r2SCAN shifted to the HSE06 gap run on Yb2Si5N8 in Cc finished: refractive index at 589 nm nearly parallel to a* = 2.24, 589 nm refractive index for polarization 8° off the c-axis = 2.32, index of refraction for b-polarized light (589 nm) = 2.32
DFT-r2SCAN run on antiperovskite Nd3InC finished: CIELAB lightness L* = 76, CIELAB red-green coordinate a* = 0.00, b* coordinate in CIELAB colour space = -4, colour coordinate C* (CIELAB) = 4
r2SCAN+rVV10 run on NiS6F2 in C2/m finished: B0 = 24 GPa
DFT-r2SCAN run on NbAu3 in P4/mmm finished: computed band gap = 0.0 eV
DFT-r2SCAN run on RhSb in Pnma finished: mean atoms-in-molecules (AIM) basin volume for Rh = 17.6 Å3, mean atoms-in-molecules (AIM) basin volume for Sb = 19.6 Å3
DFT-r2SCAN run on TmPt2 in Fd-3m finished: cell volume per atom = 18 Å^3/atom [observed: volume 17.97 Å³/atom (diffraction)]
DFT-r2SCAN run on PrCrGe3 in P6_3/mmc finished: mean atoms-in-molecules (AIM) basin volume for Pr = 20.1 Å3, mean atoms-in-molecules (AIM) basin volume for Cr = 12.2 Å3, mean atoms-in-molecules (AIM) basin volume for Ge = 21.7 Å3
DFT-r2SCAN run on NiAuGa in C2/m finished: CIELAB lightness L* = 81, CIELAB red-green coordinate a* = 2, b* coordinate in CIELAB colour space = 9, colour coordinate C* (CIELAB) = 9
r2SCAN+rVV10 run on KNaBeCl4 in P21/m finished: average net Bader charge per K atom = 0.87 e, average net Bader charge per Na atom = 0.89 e, average net Bader charge per Be atom = 1.72 e, average net Bader charge per Cl atom = -0.87 e
DFT-r2SCAN run on Ca8Ga2Sn in C2/m finished: shear elastic modulus = 16.8 GPa, E = 41.7 GPa, lateral contraction ratio ν = 0.25, density = 2.77 g/cc, bulk modulus −V(∂P/∂V) = 26.2 GPa, Ranganathan–Ostoja-Starzewski anisotropy index = 1.5
DFT-r2SCAN run on Y2PtSi3 in P6/mmm finished: density of states at the Fermi level with spin-orbit coupling = 0.36 per eV per atom, cohesion energy calculated with SO coupling = 5.63 eV atom⁻¹
r2SCAN+rVV10 run on TlOsBr6 in C2/c finished: hole effective mass along the a axis = 1.1 mₑ, effective mass of holes in the b direction = 1.3 mₑ, effective mass of holes along c* = 2.0 mₑ
r2SCAN+SOC run on Sn21O6(OH)14Cl16 in R32 finished: spin splitting of the valence band = 2 meV, spin splitting of the conduction band = 67 meV, CB spin-splitting coefficient α = 0.50 eV Å
r2SCAN+rVV10 run on C7H4CuNS2 in I-4 finished: minimum hydrogen–carbon bond distance d_min = 1.08 Å, minimum nitrogen–carbon bond distance d_min = 1.32 Å, first-neighbor distance r(C–C) = 1.38 Å, minimum carbon–sulfur bond distance d_min = 1.74 Å, minimum nitrogen–copper bond distance d_min = 1.98 Å
r2SCAN+rVV10 run on CaCl2·H2O in Pnma finished: electron effective mass me* along the b direction = 0.54 mₑ, c-axis electron effective mass = 1.2 mₑ, electron m* (∥ a) = 1.4 mₑ
DFT-r2SCAN run on WNi3Rh4 in Pmma finished: density of states at the Fermi level with spin-orbit coupling = 1.03 per eV per atom, cohesion energy calculated with SO coupling = 5.35 eV atom⁻¹